Computed values

We ran r2SCAN+U+rVV10 on Li<sub>2</sub>MoO<sub>3</sub> [No. 2] and found that its net magnetization is 0.00 μ_B/atom.

When GaCr<sub>3</sub>O<sub>6</sub> [No. 146] is calculated with DFT (PBE), the highest magnetic moment on any atom is 2.36 μB, the magnetisation μ<sub>0M</sub> is 0.35 T and the E(lowest non-FM order) − E(FM) is -67 meV per magnetic atom.

When matlockite-type BiOI is calculated with PBEsol's harmonic phonons, the fixed-lattice zero-point renormalisation (ZPR) of the bandgap is -124 meV and the electron–phonon renormalisation of the band gap at 300 K without thermal expansion is -225 meV.

We ran DFT (r2SCAN) on halite (NaCl) and found that its electronic part of the relative permittivity at the r²SCAN level is 2.42. Measurements on NaCl (Fm-3m) find an electronic permittivity of 2.2.

We ran DFT (r2SCAN) on TlMnSe<sub>2</sub> [No. 119] and found that its net magnetization is 1.00 μ_B/atom.

When RbCdHfTaO<sub>6</sub> [No. 11] is calculated with DFT (r2SCAN), the E<sub>f</sub> is -2.75 eV atom⁻¹.

We ran DFT (r2SCAN) on ZrIn<sub>4</sub> [No. 65] and found that its net magnetization is 0.00 μ_B/atom.

We ran r2SCAN+U+rVV10 on Ca2Mn2AsCl5 [P-4m2] and found that its calculated density is 2.75 g/cm³, its signed distance to the hull of all other phases (positive above) is 120 meV per atom and its D(E<sub>F</sub>) is 0.12 per eV per atom.

We ran r2SCAN+U on Ba2Fe6O11 [R3] and found that its calculated density is 4.68 g/cm³ and its signed distance to the hull of all other phases (positive above) is 66 meV per atom.

When InBr<sub>2</sub> [No. 88] is calculated with r2SCAN+rVV10, the calculated density is 4.42 g/cm³, the signed distance to the hull of all other phases (positive above) is 35 meV per atom and the cohesive energy per atom is 2.76 eV atom⁻¹. In experiments on InBr2 (Pnna), the density is 4.22 g/cm³.

When Na<sub>4</sub>SnS<sub>4</sub> [No. 114] is calculated with r2SCAN+rVV10, the net magnetization is 0.00 μ_B/atom.

We ran DFT (r2SCAN) on WO<sub>3</sub> [No. 129] and found that its calculated density is 6.89 g/cm³ and its signed distance to the hull of all other phases (positive above) is 6 meV per atom. As measured, WO3 (P21/c) has a density of 7.16 g/cm³ (specific gravity).

We ran hybrid DFT (HSE06) on NaAlSn<sub>2</sub>S<sub>6</sub> [No. 43] and found that its calculated smallest direct band-gap energy E<sub>g</sub>,dir is 3.22 eV.

When MnPd<sub>2</sub> [No. 62] is calculated with DFT (r2SCAN), the V/N is 14.9 Å^3/atom.

When Li<sub>2</sub>NiMnO<sub>4</sub> [No. 13] is calculated with DFT (PBE), the V/N is 8.8 Å^3/atom.

We ran DFT (r2SCAN) on RbPO<sub>3</sub> [No. 20] and found that its E<sub>f</sub> is -2.43 eV atom⁻¹. Experiment gives RbPO3 (P21/c) a formation enthalpy of -2.565 eV/atom (298.15 K, National Bureau of Standards evaluation of decomposition pressures).

We ran HSE06+D3 on LuOF [No. 166] and found that its E<sub>f</sub> is -3.92 eV atom⁻¹.

We ran r2SCAN+rVV10 on LaBi2O4Cl [P4/mmm] and found that its V/N is 17.6 Å^3/atom.

We ran r2SCAN+U on NaCa3MnO5 [C2/m] and found that its calculated smallest direct band-gap energy E<sub>g</sub>,dir is 1.52 eV.

We ran r2SCAN+rVV10 on Ba<sub>2</sub>Bi<sub>2</sub>Se<sub>2</sub>S<sub>3</sub> [No. 38] and found that its net magnetization is 0.00 μ_B/atom.

When Cs<sub>3</sub>YF<sub>6</sub> [No. 223] is calculated with DFT (r2SCAN), the calculated density is 3.50 g/cm³, the signed distance to the hull of all other phases (positive above) is 63 meV per atom and the cohesive energy per atom is 4.65 eV atom⁻¹.

We ran r2SCAN+rVV10 on SnCl<sub>2</sub>F<sub>2</sub> [No. 139] and found that its net magnetization is 0.00 μ_B/atom.

When NaAuC<sub>2</sub> [No. 123] is calculated with DFT (r2SCAN), the net magnetization is 0.00 μ_B/atom.

We ran DFT (r2SCAN) on hexagonal Na<sub>3</sub>P [No. 194] and found that its electronic part of the relative permittivity at the r²SCAN level is 6.33.

When Ni<sub>2</sub>Al<sub>2</sub>Si [No. 156] is calculated with DFT (LDA), the spin-fluctuation repulsion μ<sub>s</sub> is 0.03.

We ran DFT (r2SCAN) on HfOsIr [Pnma] and found that its E<sub>f</sub> is -0.53 eV atom⁻¹.

When NiRhAs [P4/nmm] is calculated with DFT (r2SCAN), the calculated bandgap is 0.00 eV.

When Y<sub>4</sub>Bi<sub>2</sub>Te<sub>3</sub> [No. 164] is calculated with hybrid DFT (HSE06), the calculated bandgap is 0.34 eV.

When HfSnSeS<sub>2</sub> [No. 62] is calculated with DFT (r2SCAN), the calculated density is 5.67 g/cm³, the signed distance to the hull of all other phases (positive above) is 17 meV per atom and the cohesive energy per atom is 4.86 eV atom⁻¹.

We ran DFT (r2SCAN) on 2H-MoTe<sub>2</sub> [No. 194] and found that its net magnetization is 0.00 μ_B/atom.

We ran DFT (r2SCAN) on BaPt<sub>2</sub>Ag<sub>3</sub> [No. 191] and found that its net magnetization is 0.00 μ_B/atom.

When Cs<sub>2</sub>NiSnCl<sub>6</sub> [No. 166] is calculated with r2SCAN+rVV10, the calculated density is 3.76 g/cm³, the signed distance to the hull of all other phases (positive above) is 39 meV per atom and the cohesive energy per atom is 3.45 eV atom⁻¹.